PET-OMat-S (machine-learned potential) predicts that Pt3NiGe2Si2 (Pm) (-1.2% biaxial strain in the (001) plane) has a volume of 15.1 Å³/atom. PET-OMat-S (machine-learned potential) predicts that berlinite AlPO4 (P3121) has a volume of 13.7 Å³/atom. In the lab, it shows a volume of 12.89 Å³/atom (diffraction). MACE-MPA-0+D3(BJ) (machine-learned potential) gives Ga3AlO6 (R3) (uniaxially strained by +2.4% along [1-100]) a volume of 9.6 Å³/atom. DFT (PBE) gives half-Heusler TaFeSb (F-43m) (+3% uniaxial strain along [110]) a volume of 17.8 Å³/atom. DFT (PBE) predicts that TlAlPAs (R3m) has a volume of 26.0 Å³/atom. r2SCAN meta-GGA gives ScBN2 (R3m) a volume of 10.0 Å³/atom. r2SCAN meta-GGA gives Zr3TiZn8 (R3m) (uniaxially strained by +1.5% along [0001]) a volume of 16.2 Å³/atom. DFT (PBE) predicts that zincblende SiGe (F-43m) has a volume of 22.0 Å³/atom.